* Nb2O2I3Br (#1): rVV10 isotropic shear modulus μ (Hill approximation) 20.95 GPa, aggregate Young's modulus Y (VRH) 52.03 GPa, frequency of the highest optical mode at Γ in the computed cell 399.4 1/cm, ΔE_mix vs. C2 NbOBr2 and C2 NbOI2 -1.602 meV per atom, ν_VRH 0.242
* BeHg3Te4 (#215): PET-OMat-S (machine-learned potential) formation energy from the elements -0.18 eV/atom
* GeTe2 (#164), keeping the SiTe2 lattice: rVV10 near-Fermi-level density of states (DOS, window half-width ≈ 0.2 eV) 0.825 states/eV per atom, avg. Fermi velocity v_F 5.943 10⁵ m/s
* Au2In2SnSb (#160): PET-OMat-S (machine-learned potential) (remark: without LO-TO splitting) highest Γ-point phonon frequency 113 1/cm
* Al2Se3 (#167): PBEsol average volume per atom 20.3 A^3/atom; vs experiment: Al2Se3 (Cc): volume 24.63 Å³/atom (diffraction)
* Cd2SeTe (#160), +2% strain along the [0001] axis, no transverse cell relaxation: HSE06 calculated direct band gap 0.951 eV
* AgHg2InTe2Se2 (#42): LC-ωPBE ΔE_mix vs. I-42m AgHg2InSe4 and I-42m AgHg2InTe4 13.71 meV per atom
* Na2HfSO6 (#148): r2SCAN conduction-band effective mass 0.53 m_e
* Rb2AuI (Cmcm): HSE06 mass density 4.538 g cm⁻³, average distance from each atom to its closest neighbor 3.485 angstrom, unit cell dimension a 5.035 angstrom, b lattice parameter 27.65 angstrom, c 5.202 angstrom, mean distance d_avg of the 6 nearest atoms from the I site 3.648 angstrom
* KLiSnS2 (#12), at 4 GPa: r2SCAN calculated direct band gap 2.235 eV
* CsYIn2Br3Cl3 (#1): HSE06 (remark: doubtful) conduction-band effective mass 0.94 m_e
* Na4BaSr3As4 (#215): r2SCAN+SOC average volume per atom 32.0 A^3/atom
* La6MoO12 (#148), at 2 GPa: M11-L calculated energy gap 2.69 eV
* LaZr2Ir2 (I4/mmm), at 1 GPa: r2SCAN unit cell dimension a 4.555 angstrom, c 10.93 angstrom, mass density 10.34 g cm⁻³, average distance from each atom to its closest neighbor 2.813 angstrom, min. Zr–1NN distance 2.688 angstrom, largest Zr–ligand distance in the first coordination shell 2.688 angstrom
* CsKLi2Te2 (#164): PBEsol (remark: without LO-TO splitting) highest Γ-point phonon frequency 270 1/cm
* Ag4Al3 (#71), biaxially strained by +1% in the (001) plane: r2SCAN unit cell dimension a 3.005 angstrom, b lattice parameter 3.960 angstrom, c 19.47 angstrom, mass density 7.347 g cm⁻³, average distance from each atom to its closest neighbor 2.738 angstrom, min. Ag–1NN distance 2.704 angstrom